First-principles data

HfTa$_{3}$C$_{4}$ [C2/m] was studied in revPBE, where its N(E) within ~0.2 eV of E$_{F}$ equals 0.294 states/eV per atom. Within DFT-r2SCAN, VSnS4 [Cmmm] (at 3 GPa) is found to have a N(E) within ~0.2 eV of E$_{F}$ of 0.255 states/eV per atom, a spin polarization around the Fermi energy of 68.03 % and a max. atomic spin moment m$_{s}$ of 1.281 Bohr magnetons. Within DFT-r2SCAN, LuYSn6 [P4/mmm] is found to have a mean atomic volume of 25.5 Å³/atom. ScYO$_{3}$ [R-3] (with the lattice vectors of ScInO$_{3}$) was studied in SevenNet-0 (machine-learned potential), where its elastic stiffness constant C$_{44}$ equals 68.69 GPa, its ν$_{H}$ equals 0.355, its polycrystalline longitudinal sound velocity equals 7.574 km s⁻¹, its S-wave velocity of the polycrystalline material equals 3.590 km s⁻¹ and its Θ$_{D}$ (elastic) equals 516.1 K. Rb$_{4}$SnO$_{4}$ [P-1] was studied in WC, where its mean atomic volume equals 22.1 Å³/atom. As measured, it has a volume of 22.45 Å³/atom (293 K, diffraction). MgZn$_{2}$O$_{3}$ [I-4m2] (+1% isotropic strain within the (100) plane) was studied in DFT-PBEsol, where its mean atomic volume equals 12.0 Å³/atom. Within DFT-PBEsol, CrTi$_{4}$NbN$_{6}$ [P-3m1] (+0.5% uniaxial deformation along [0001]) is found to have a net magnetic moment μ of 0.17 μB/atom. PbNbCSn [P3m1] was studied in DFT-PBEsol, where its formation energy from the elements equals 0.69 eV atom⁻¹. Within PBE+U, GeZrO$_{4}$ [Cmmm] is found to have a mean atomic volume of 11.7 Å³/atom. Experimentally, GeZrO4 (I41/a) has a volume of 10.41 Å³/atom (diffraction). Within DFT-r2SCAN, CsLiCrO$_{3}$ [Cmcm] is found to have a max. atomic spin moment m$_{s}$ of 1.990 Bohr magnetons. fluorite-type CoSi2 [Fm-3m] (-0.8% biaxial strain in the (001) plane) was studied in GFN1-xTB (tight binding), where its mean atomic volume equals 13.6 Å³/atom. As measured, unstrained CoSi2 (Fm-3m) has a volume of 12.87 Å³/atom (diffraction). Within DFT-PBE, HfNb$_{5}$C$_{5}$ [Cm] is found to have a N(E) within ~0.4 eV of E$_{F}$ of 0.288 states/eV per atom.